Computed values

[DFT-LDA] cubic SrTiO3 [Pm-3m]: calculated widest gap near the Fermi level = 1.742 eV, calculated gap between filled and empty levels = 1.742 eV; vs experimental value: band gap = 3.2 eV (298 K)
[HSE12s] K2PbSSe [P-1]: calculated widest gap near the Fermi level = 1.689 eV, calculated gap between filled and empty levels = 1.689 eV
[hybrid DFT (HSE06)] pyrochlore La2Sn2O7, point defect Sr_La, 1 of 8 replaced (remark: doubtful: the cell isn't fully relaxed): calculated widest gap near the Fermi level = 4.250 eV, calculated gap between filled and empty levels = 0.000 eV, net spin moment of the cell = 1 μB, largest spin moment on one atom = 0.125 μB; vs experimental value: undoped La2Sn2O7 (pyrochlore, Fd-3m): band gap = 4.3 eV
[hybrid DFT (HSE06)] K2Li2SeTe [P4mm], neutral Se-on-Te antisite, 48-atom cell: calculated widest gap near the Fermi level = 3.215 eV, calculated gap between filled and empty levels = 3.215 eV
[PBEsol+U] Sr2FeNbO6 [P21/c], neutral Sr vacancy, 40-atom cell (remark: not the ground state; doubtful): calculated widest gap near the Fermi level = 0.728 eV; vs experimental value: undoped Sr2FeNbO6 (cubic double perovskite, Fm-3m): band gap = 2.06 eV
[hybrid DFT (HSE06)] CaGeO3 perovskite [Pnma], Bi substituting for Ge, 1 in 8 (remark: doubtful): calculated widest gap near the Fermi level = 1.751 eV
[hybrid DFT (HSE06)] Hf2CN4 [P-3m1]: calculated widest gap near the Fermi level = 3.532 eV, calculated gap between filled and empty levels = 3.532 eV
[TM] cubic Ba2PoMnO6 [Fm-3m], point defect V_Po^0, supercell of 40 atoms (remark: not the ground state; doubtful: the moment doesn't fit the electron count, so bands are partly filled on this k-mesh): calculated widest gap near the Fermi level = 0.489 eV, calculated gap between filled and empty levels = 0.000 eV
[DD-PBE0] BaPbSn2O6 [Pmm2], neutral Ba-on-Pb antisite, 40-atom cell: calculated widest gap near the Fermi level = 3.062 eV, calculated gap between filled and empty levels = 3.062 eV
[hybrid DFT (HSE06)] trigonal ordered Cd0.75Zn0.25S0.125Se0.875 [P3m1], point defect S_Se^0 (site 1 of 7), supercell of 48 atoms: calculated widest gap near the Fermi level = 1.584 eV, calculated gap between filled and empty levels = 1.584 eV
[CAM-B3LYP] MgMnVP2O8F2 [P-1], neutral P vacancy, 30-atom cell (remark: doubtful): calculated widest gap near the Fermi level = 4.169 eV, calculated gap between filled and empty levels = 4.169 eV, net spin moment of the cell = 7 μB
[hybrid DFT (HSE06)] ferroelectric LiNbO3 [R3c], Se substituting for O, 1 in 24 (remark: doubtful: the cell isn't fully relaxed): calculated widest gap near the Fermi level = 2.749 eV, calculated gap between filled and empty levels = 2.749 eV; vs experimental value: undoped LiNbO3 (R3c): band gap = 4.0 eV (approximate value)
[hybrid DFT (HSE06)] tetragonal ordered Mg0.5Hg0.5SiAs2 [I-4], point defect Sn_As, 1 of 20 replaced: calculated widest gap near the Fermi level = 0.765 eV, calculated gap between filled and empty levels = 0.000 eV
[HISS] In3GaN4 [P-4m2]: calculated widest gap near the Fermi level = 1.563 eV, calculated gap between filled and empty levels = 1.563 eV
[B1WC] β′-MoO3 [P21/c], Ag substituting for Mo (site 1 of 2), 1 in 8: calculated widest gap near the Fermi level = 1.531 eV, calculated gap between filled and empty levels = 1.531 eV, net spin moment of the cell = 3 μB, largest spin moment on one atom = 1.080 μB; vs experimental value: undoped MoO3 (orthorhombic alpha-MoO3, Pnma): band gap = 3.2 eV
[optB88-vdW] Ba2CdSb2 [Ibam], neutral Ba vacancy, 30-atom cell: calculated widest gap near the Fermi level = 0.424 eV, calculated gap between filled and empty levels = 0.000 eV
[DFT (PBEsol)] Mg6SiO8 [Fm-3m], Sb substituting for Mg, 1 in 12 (remark: doubtful): calculated widest gap near the Fermi level = 1.739 eV, calculated gap between filled and empty levels = 0.000 eV
[DFT (PBEsol)] monoclinic YInGeS4 [P21], point defect Cl_S (site 1 of 4), 1 of 16 replaced (remark: doubtful): calculated widest gap near the Fermi level = 0.418 eV
[TM] monoclinic LaSe2 [P21/c]: calculated widest gap near the Fermi level = 0.300 eV, calculated gap between filled and empty levels = 0.300 eV; vs experimental value: LaSe2 (P21/c): band gap = 1.06 eV (film, optical transmission)
[hybrid DFT (HSE06)] monoclinic MnTe2S6 [C2/m], point defect F_i^0, supercell of 27 atoms: calculated widest gap near the Fermi level = 0.538 eV, calculated gap between filled and empty levels = 0.538 eV, net spin moment of the cell = 10 μB, largest spin moment on one atom = 3.876 μB
[M06-SX] pyrochlore-type In2Si2O7, point defect Cd_Si, 1 of 8 replaced: calculated widest gap near the Fermi level = 2.489 eV, calculated gap between filled and empty levels = 1.218 eV, net spin moment of the cell = 2 μB, largest spin moment on one atom = 0.245 μB
[DD-r2SCANH] RbBe2F5 [C2], Cs substituting for Rb, 25% Cs: calculated widest gap near the Fermi level = 13.63 eV, calculated gap between filled and empty levels = 13.63 eV
[hybrid DFT (HSE06)] RbGdO2 [R-3m]: calculated widest gap near the Fermi level = 4.610 eV, calculated gap between filled and empty levels = 4.610 eV, largest spin moment on one atom = 6.944 μB
[r2SCAN+D3(BJ)] monoclinic ordered In0.125Ga0.5Al0.375As [Pm], point defect Cd_Ga (site 4 of 4), 1 of 16 replaced: calculated widest gap near the Fermi level = 1.272 eV, calculated gap between filled and empty levels = 0.000 eV
[DD-PBE0] AsS2 [P21], Ga substituting for S (site 3 of 8), 1 in 16: calculated widest gap near the Fermi level = 0.776 eV, calculated gap between filled and empty levels = 0.750 eV, net spin moment of the cell = 1 μB, largest spin moment on one atom = 0.097 μB
[HISS] NiWO4 [P2/c], Ru substituting for Ni, 1 in 4 (remark: not the ground state; doubtful): calculated widest gap near the Fermi level = 2.147 eV; vs experimental value: undoped NiWO4 (monoclinic wolframite, P2/c): band gap = 3.0 eV (powder, 300 K, optical absorption)
[DFT (r2SCAN)] trigonal CsCaSbBr6 [P312], point defect As_Sb, 16.7% As substitution: calculated widest gap near the Fermi level = 3.309 eV, calculated gap between filled and empty levels = 3.309 eV
[B3LYP] tetragonal ordered InAs0.5Sb0.5 [I-42d], point defect P_As, 1 of 8 replaced (remark: doubtful: the run may have ended in a false, metastable or unconverged electronic or spin state): calculated widest gap near the Fermi level = 0.254 eV, calculated gap between filled and empty levels = 0.254 eV; vs experimental value: InAs0.5Sb0.5 (alloy, zinc blende, F-43m): band gap = 0.11 eV (film, 5 K, magneto-infrared transmission)
[hybrid DFT (HSE06)] rhombohedral MgCN2 [R-3m]: calculated widest gap near the Fermi level = 5.051 eV, calculated gap between filled and empty levels = 5.051 eV
[hybrid DFT (HSE06)] rhombohedral LaAlO3 [R-3c], Lu substituting for La, 1 in 8: calculated widest gap near the Fermi level = 5.758 eV, calculated gap between filled and empty levels = 5.758 eV; vs experimental value: undoped LaAlO3 (perovskite, R-3c): band gap = 5.6 eV
[HISS] monoclinic Zn3Mo2O9 [P21/m], point defect Hf_Mo (site 2 of 2), 1 of 4 replaced: calculated widest gap near the Fermi level = 2.825 eV, calculated gap between filled and empty levels = 1.060 eV, net spin moment of the cell = 2 μB, largest spin moment on one atom = 0.588 μB
[hybrid DFT (HSE06)] SnGe2Si3N8 [Imm2], C substituting for N (next to 2 Ge and 2 Si), 1 in 16 (remark: doubtful: the run may have ended in a false, metastable or unconverged electronic or spin state): calculated widest gap near the Fermi level = 2.314 eV, net spin moment of the cell = 0.000 μB, largest spin moment on one atom = 0.000 μB